{"formula": "LiVO₃ (lithium metavanadate)", "sg": "C2/m", "xc": "r2SCAN+rVV10", "modulus of rigidity [GPa]": 22, "Young's modulus (Y) [GPa]": 57}
{"formula": "Nb₉Zr₅C₄", "sg": "P4mm", "xc": "r2SCAN", "average volume per atom [Å3/atom]": 16.3}
{"formula": "Yb2Pt3", "sg": "Cmce", "xc": "r2SCAN", "heat of formation [eV atom⁻¹]": -1.12}
{"formula": "PbTc2O6", "sg": "P4/mmm", "xc": "r2SCAN", "net spin moment [μ_B/atom]": 0.00}
{"formula": "ZnGeN₂ (zinc germanium nitride)", "sg": "Pmc2₁", "xc": "HSE06", "heat of formation [eV atom⁻¹]": -0.23}
{"formula": "Sr₂CuWO₆ (strontium copper tungstate)", "sg": "I4/m", "xc": "PBE", "maximum on-site magnetic moment [μB]": 0.59, "saturation magnetisation μ_0M_s [T]": 0.00, "energy gain of the FM state over the most stable alternative spin configuration [meV per magnetic atom]": -15, "expt.": "ordered moment 0.57 μB (for Cu, 3 K, high-flux neutron powder diffraction)"}
{"formula": "CuScGe", "sg": "R3m", "xc": "r2SCAN", "net spin moment [μ_B/atom]": 0.00}
{"formula": "ordered Hf₀.₅Ti₀.₅O₂", "sg": "C2/c", "xc": "r2SCANh", "heat of formation [eV atom⁻¹]": -3.60, "expt.": "HfTiO4 (orthorhombic alpha-PbO2 type, disordered, Pbcn): formation enthalpy -2034 kJ/mol (powder, 298 K, oxide-melt solution calorimetry with tabulated oxide enthalpies)"}
{"formula": "Tl4BaSBr4", "sg": "I4/mmm", "xc": "r2SCAN", "ρ [g cm⁻³]": 5.98, "crystal binding energy relative to isolated atoms [eV atom⁻¹]": 3.12}
{"formula": "LiAlSiO4", "sg": "I-4", "xc": "r2SCAN", "ρ [g cm⁻³]": 2.62, "formation energy with respect to competing phases [meV per atom]": 71, "crystal binding energy relative to isolated atoms [eV atom⁻¹]": 6.00, "expt.": "LiAlSiO4 (low eucryptite, trigonal): density 2.67 g/cm³ (293 K)"}
{"formula": "PbCo₂Sc₂", "sg": "P4/mbm", "case": "treated as non-magnetic", "xc": "r2SCAN", "heat of formation [eV atom⁻¹]": -0.12}
{"formula": "ThCuCsSe₃", "sg": "Cmcm", "xc": "DD-r2SCANH with spin-orbit coupling", "Eg^dir − Eg (DD-r2SCANH) [eV]": 0.05}